| Formula | Symmetry | Method | Remark | Result | experiment |
|---|---|---|---|---|---|
| Ba3CS | C2/m | r2SCAN meta-GGA | the magnetic order is undecided | largest atomic magnetic moment 0.05 μ_B; magnetization 0.04 T; absolute spin polarisation at the Fermi level 9 % | - |
| Cu3HfO5 | P-1 | r2SCAN meta-GGA | - | largest atomic magnetic moment 0.61 μ_B; magnetization 0.00 T; energy gain of the FM state over the most stable alternative spin configuration -42 meV per magnetic atom | - |
| Fe4S3 | Pna21 | r²SCAN+rVV10 | - | largest atomic magnetic moment 2.97 μ_B; magnetization 0.00 T | - |
| CsFeO2 | I-42d | r²SCAN+U | - | largest atomic magnetic moment 3.67 μ_B; magnetization 0.00 T; energy gain of the FM state over the most stable alternative spin configuration -343.7 meV per magnetic atom | CsFeO2 (Pbca): ordered moment = 3.9 μB (for Fe, neutron powder diffraction) |
| BaCr2F12Mn2 | Pn-3m | r2SCAN meta-GGA | - | largest atomic magnetic moment 4.20 μ_B; magnetization 0.72 T; energy gain of the FM state over the most stable alternative spin configuration 10.8 meV per magnetic atom | - |
| FeNi2Sn3 | Cmmm | r2SCAN meta-GGA | - | largest atomic magnetic moment 2.42 μ_B; magnetization 0.00 T; absolute spin polarisation at the Fermi level 0.00 %; energy gain of the FM state over the most stable alternative spin configuration -103.9 meV per magnetic atom | - |
| Sc6Si | P63/mmc | r2SCAN meta-GGA | - | largest atomic magnetic moment 0.51 μ_B; magnetization 0.34 T; absolute spin polarisation at the Fermi level 28 %; energy gain of the FM state over the most stable alternative spin configuration 9 meV per magnetic atom | - |
| O5VZn3 | C2/m | r²SCAN+U | - | largest atomic magnetic moment 1.50 μ_B; magnetization 0.00 T; energy gain of the FM state over the most stable alternative spin configuration -51.3 meV per magnetic atom | - |